Calculated properties

Compound	Space group	System	observed	Functional	Remark	Result
orthorhombic AlN$_6$Sc$_4$Y	Amm2, No. 38	-	-	r²SCAN+rVV10	doubtful: it includes the strain energy of another functional's geometry	formation energy -2.00 eV/atom
triclinic ordered CsSbSe$_{0.5}$Te$_{1.5}$	P1, No. 1	-	-	MS0	-	electron effective mass 0.72 m_e
tetragonal AgScTe$_2$	P$\bar{4}$m2, No. 115	-	-	PBEsol	without LO-TO splitting	highest zone-center phonon 232 cm-1
rhombohedral CdS$_3$Si	R$\bar{3}$, No. 148	-	-	optPBE-vdW	-	hole mass (harmonic mean over directions) 0.681 m_e; shear modulus (Hill average) 18.07 GPa; Young's modulus (Hill average) 49.90 GPa; elastic constant C11 142.2 GPa; elastic constant C12 67.98 GPa
hexagonal CaS$_2$Y	P6$_3$/mmc, No. 194	-	-	PET-OMAD-S (machine-learned potential)	-	lowest optical phonon at the zone centre (negative if imaginary) 70.79 cm⁻¹
orthorhombic NNiSi$_2$SrZn	F222, No. 22	-	-	PET-OMat-S (machine-learned potential)	-	highest zone-centre vibration of the computed cell 983.8 cm⁻¹; energy of mixing from SrNi2Si2N and SrZn2Si2N in the I4/mmm structure 20.82 meV/atom
HfO2	Pca21	-	HfO2 (P21/c): volume 11.53 Å³/atom (diffraction)	SCAN+rVV10	-	volume 10.8 Å³/atom
orthorhombic GaO$_6$Y$_3$	Cmc2$_1$, No. 36	-	-	PBEsol	without LO-TO splitting	highest zone-center phonon 657 cm-1
rhombohedral C$_2$HfWZr	R3m, No. 160	-	-	N12	-	formation energy -0.63 eV/atom
tetragonal AgCoNi	I4mm, No. 107	-	-	HSE06	doubtful: the cell isn't fully relaxed	magnetic moment 0.99 μB/atom
zircon-type ScVO4	I41/amd	-	optical gap 3.49 eV (77 K, lowest band of the luminescence excitation spectrum)	HSE06	-	computed band gap 4.14 eV
CrRh	Pmma	at 2 GPa	-	BLYP	-	density of states within about 0.2 eV of the Fermi level 1.150 states/eV per atom; mean Fermi velocity 3.206 10⁵ m/s
cubic CrNb	Pm$\bar{3}$m, No. 221	-	-	PBEsol	without LO-TO splitting	highest zone-center phonon 279 cm-1
tetragonal CoRhSi$_4$	P4/mmm, No. 123	-	-	LDA	-	volume 13.4 Å³/atom
ReS3TeW	P3m1, No. 156	+1.12% [0001]/[1-100] shear strain	-	HSE06+D3(BJ)	-	computed band gap 0.00 eV
tetragonal ordered MgSn$_{0.5}$Si$_{0.5}$N$_2$	I$\bar{4}$, No. 82	-	-	r2SCAN	without LO-TO splitting	highest zone-center phonon 787 cm-1
tetragonal In$_4$NiRh$_2$	I4/mmm, No. 139	-	-	PBEsol	-	elastic constant C33 184.7 GPa; elastic constant C44 69.56 GPa; Poisson's ratio (Hill average) 0.343; longitudinal speed of sound in a polycrystal 4.523 km/s; transverse speed of sound in a polycrystal 2.213 km/s; elastic Debye temperature 283.5 K
orthorhombic CsHO	Cmc2$_1$, No. 36	biaxial ε$_∥$ = -1.5%, (001) plane	-	G0W0+BSE	-	binding energy of the lowest direct exciton 0.688 eV; refractive index at 589 nm with excitons 1.782
Cs2KRuH6	Fm-3m	-	-	r2SCAN	doubtful: the run may have ended in a false, metastable or unconverged electronic or spin state	density of states within about 0.2 eV of the Fermi level 0.779 states/eV per atom; spin polarisation near the Fermi level -100 %
orthorhombic Au$_3$Ta	Pmmn, No. 59	-	-	PET-OMat-S (machine-learned potential)	-	volume 17.7 Å³/atom
tetragonal Au$_3$Hf$_2$Rh	P4mm, No. 99	-	-	r2SCAN	-	volume 17.8 Å³/atom
CaF2	Fm-3m	-	thermal conductivity 9.71 W/(m K) (cubic, single crystal, 309 K)	PBEsol	-	mean lattice thermal conductivity at 300 K 8.792 W/(m K); mean lattice thermal conductivity at 300 K with a single isotope of each element 8.831 W/(m K)
tetragonal Al$_2$CuNiRu$_2$Ti$_2$	P$\bar{4}$m2, No. 115	-	-	LAK	-	density of states within about 0.2 eV of the Fermi level 0.697 states/eV per atom
rhombohedral ordered Ga$_{0.6}$Al$_{0.4}$P$_{0.6}$As$_{0.4}$	R3m, No. 160	-	-	PET-OMAD-S (machine-learned potential)	-	shear modulus (Hill average) 41.23 GPa; Young's modulus (Hill average) 104.3 GPa; elastic constant C11 137.3 GPa; elastic constant C12 47.38 GPa; elastic constant C13 38.03 GPa; elastic constant C33 146.2 GPa
rhombohedral CsSeTeY	R3m, No. 160	-	-	MS-B86bl	-	volume 37.3 Å³/atom
rhombohedral Al$_3$BGaP$_5$	R3m, No. 160	biaxial ε$_∥$ = +1%, (0001) plane	-	r²SCAN+rVV10	-	volume 18.9 Å³/atom
monoclinic AsBa$_2$LaO$_6$	C2/m, No. 12	-	-	SG4	-	mean electronic relative permittivity 4.562; long-wavelength refractive index (mean over directions) 2.136
tetragonal ordered MgSn$_{0.5}$Ge$_{0.5}$As$_2$	I$\bar{4}$, No. 82	-	-	MACE-MPA-0 (machine-learned potential)	-	lowest optical phonon at the zone centre (negative if imaginary) 59.96 cm⁻¹
orthorhombic AlGa$_2$N$_3$	C222$_1$, No. 20	-	-	r2SCAN	-	volume 11.0 Å³/atom
orthorhombic ScZr$_3$	Pmm2, No. 25	-	-	r2SCAN	-	density 5.598 g/cm³; mean distance to the nearest neighbour 3.171 Å; lattice constant a 3.260 Å; lattice constant b 5.117 Å; lattice constant c 5.666 Å; mean distance from the Sc site to its 12 nearest neighbours 3.223 Å
tetragonal CuO$_4$Pb$_2$	I4/mmm, No. 139	-	-	MACE-MPA-0 (machine-learned potential)	without LO-TO splitting	highest zone-center phonon 487 cm-1
monoclinic ordered PtS$_{0.5}$Se$_{0.5}$Te	Cm, No. 8	-	-	LDA	-	density of states within about 0.4 eV of the Fermi level 0.331 states/eV per atom